First-principles data

| compound | symmetry | system | theory | remark | result | measured |
|---|---|---|---|---|---|---|
| BeIBr | Ima2 | - | r2SCAN+D3(BJ) | - | computed band gap 4.97 eV | - |
| Ga2SeTe2 | - | nanosheet, lattice fixed to that of Sc2SeTe2 | HSE06 | doubtful: this k-mesh is coarse for a metal | work function 5.63 eV | - |
| PbSnAg5O6 | P312 | uniaxial strain ∥ [11-20]: -2.25% | r2SCAN | - | lattice constant c 6.475 Å; density 8.421 g/cm³; mean distance to the nearest neighbour 2.154 Å; shortest distance from Sn to its first shell of neighbours 2.092 Å; longest distance from Sn to its first shell of neighbours 2.102 Å | - |
| aluminium antimonide (AlSb) | Cmcm | - | PBEsol | - | volume 23.0 Å³/atom | AlSb (F-43m): volume = 28.86 Å³/atom (diffraction) |
| NbHf4N5 | I4/mmm | - | PET-OMat-S (machine-learned potential) | - | shear modulus (Hill average) 128.7 GPa; Young's modulus (Hill average) 331.7 GPa; elastic constant C11 435.3 GPa; elastic constant C12 228.5 GPa; elastic constant C13 131.6 GPa; elastic constant C33 500.4 GPa | - |
| hcp elemental magnesium | - | under 0.5 GPa pressure | PBE | - | change in volume -1.345 % | - |
| lanthanum yttriate (LaYO3) | P3m1 | - | rSCAN | - | volume 14.9 Å³/atom | - |
| SnSiO4 | P2_1 | uniaxial strain ∥ [010]: +4.5% | HSE06@PBE | - | computed smallest direct gap 4.314 eV | - |